| formula | method | volume per atom [A^3/atom] | experiment |
|---|---|---|---|
| cubic Laves phase Rh2Sm | HSE06+D3 | 17.0 | volume = 17.86 Å³/atom (diffraction) |